## MoPt2Au (No. 123)
AM05 results
remark: doubtful: it includes the strain energy of another functional's geometry
formation energy: -0.24 eV per atom

## Ti4NiAg (No. 65)
EAM (force field) results
remark: doubtful: it relaxed to a cell whose proportions differ from the given one's by over 8%; without LO-TO splitting
highest zone-center phonon frequency: 282 cm⁻¹

## NiSi (No. 59), shear strain of +3% between the [010] and [100] directions
LDA results
lowest optical phonon at the zone centre (negative if imaginary): 175.5 cm⁻¹

## gamma-MoC (P-6m2)
GGA-PBEsol results
lowest optical phonon at the zone centre (negative if imaginary): 547.4 cm⁻¹

## Hf3PbO8 (No. 215)
PET-OMAD-S (machine-learned potential) results
volume: 11.2 Å³ per atom

## ordered CdS0.5Se0.5 (No. 141), under biaxial strain of -0.75% in the (001) plane
HSE results
calculated smallest direct gap: 1.530 eV
energy relative to the unstrained cell: 1.041 meV/atom
mean in-plane stress, positive in tension: -1.044 GPa

## ZnAg3 (No. 221)
PET-MAD-S 1.6 (machine-learned potential) results
remark: without LO-TO splitting
highest zone-center phonon frequency: 164 cm⁻¹

## SiO2 (No. 182), shear strain of +1.12% between the [11-20] and [1-100] directions
GW (G0W0@HSE06) results
calculated smallest direct gap: 9.292 eV
experimental value: unstrained SiO2 (P42/mnm): optical gap 8.75 eV (single crystal, 290 K, optical absorption threshold)